DFT results

[HSE06 hybrid DFT] AlSnO3 in P-31m: theoretical lowest direct bandgap = 3.468 eV
[HSE12] 1T-HfS2 in P-3m1, +2% uniaxial strain along [0001]: theoretical lowest direct bandgap = 3.162 eV, hole effective mass m_h* harmonically averaged over directions = 0.365 m₀
[HSE06 hybrid DFT] In2Ba3As2P2 in No. 8, biaxially strained by -1.5% in the (001) plane: theoretical lowest direct bandgap = 1.027 eV, E_strained − E_unstrained = 3.866 meV/atom, ⟨σ_∥⟩ (tension positive) = -1.252 GPa
[HSE06 hybrid DFT] SnPtSe3 in No. 12, applied [100]–[010] shear of +5.4%: theoretical lowest direct bandgap = 1.582 eV
[HSE06 hybrid DFT] Ba3Mg2Cu2Bi4 in P-3m1, +2% biaxial strain in the (0001) plane: theoretical lowest direct bandgap = 0.449 eV
[HSEsol] BiInNaCs in No. 160: theoretical lowest direct bandgap = 0.878 eV, hole effective mass m_h* harmonically averaged over directions = 0.348 m₀
[ωB97X] scheelite-type CaMoO4 in I41/a, +6.75% shear strain between [110] and [001]: theoretical lowest direct bandgap = 10.19 eV [experiment: unstrained CaMoO4 (I41/a): band gap 3.87 eV (powder, optical band gap)]
[GW (G0W0 from r2SCAN)] PbS in Amm2: theoretical lowest direct bandgap = 1.087 eV [experiment: PbS (rocksalt, Fm-3m): smallest direct gap 0.41 eV (300 K)]
[ωB97X] Ca6NAsBi2 in No. 225: theoretical lowest direct bandgap = 4.233 eV
[HSE06 hybrid DFT] Bi2MgBa2 in No. 36: theoretical lowest direct bandgap = 0.917 eV
[MS2] Al3CuP2S2 in No. 115, keeping the CuAl3P2Se2 lattice: theoretical lowest direct bandgap = 1.478 eV
[PBE0] Mg3S2Te in P-3m1, -3% uniaxial strain along [11-20]: theoretical lowest direct bandgap = 2.253 eV